According to r2SCAN, ordered Ba0.5Sr0.5Sn0.75Si1.25 (Cm) ((001)-plane biaxial strain: -3%, cell clamped out of plane) has an electronic density of states near the Fermi level (within about 0.4 eV) of 0.166 states/eV per atom and a mean in-plane normal stress in the tension-positive convention of -4.566 GPa. According to WC, N7 Ti3 W1 Zr3 (Cm) has an electronic density of states near the Fermi level (within about 0.4 eV) of 0.440 states/eV per atom. According to PBE, Hf1 Mo1 Si1 (Pnma) has an electronic density of states near the Fermi level (within about 0.4 eV) of 0.434 states/eV per atom. At the PBEsol level, LiMn4O8 (R-3m) (+2% uniaxial strain along [0001]) (remark: doubtful) shows an electronic density of states near the Fermi level (within about 0.4 eV) of 0.311 states/eV per atom and a spin polarisation of the electronic states near the Fermi level of -98.78 %. According to LAK, BaPbNb2O6 (I4/mmm) has an electronic density of states near the Fermi level (within about 0.4 eV) of 0.308 states/eV per atom. At the PBE level, Co10 Ni1 Pd1 (P3m1) shows an electronic density of states near the Fermi level (within about 0.4 eV) of 0.985 states/eV per atom, a spin polarisation of the electronic states near the Fermi level of -62.67 % and a maximum site-projected spin moment of 1.746 Bohr magnetons. According to PBEsol, WTeCrMoSe12 (P4) has an electronic density of states near the Fermi level (within about 0.4 eV) of 0.276 states/eV per atom. At the r2SCAN level, chromium vanadate (Pmn2_1) (lattice parameters set to CrNbO4 values) shows an electronic density of states near the Fermi level (within about 0.4 eV) of 0.411 states/eV per atom, a spin polarisation of the electronic states near the Fermi level of 99.97 % and a maximum site-projected spin moment of 2.028 Bohr magnetons. Experimentally, unstrained CrVO4 (Cmcm) has an ordered moment of 2.1 μB (powder, for Cr, 4.2 K, low-resolution neutron diffraction). According to PBE, Cd1 O2 Sn1 (P4mm) has an electronic density of states near the Fermi level (within about 0.4 eV) of 0.296 states/eV per atom. At the LDA level, ordered ReSe0.75Te1.25 (Pm) shows an electronic density of states near the Fermi level (within about 0.4 eV) of 0.525 states/eV per atom. At the PBEsol level, Hf2 S6 Sr1 W2 (P4/mmm) shows an electronic density of states near the Fermi level (within about 0.4 eV) of 0.299 states/eV per atom. According to PBE, Ni2 Pd1 Si3 (P4mm) has an electronic density of states near the Fermi level (within about 0.4 eV) of 0.277 states/eV per atom.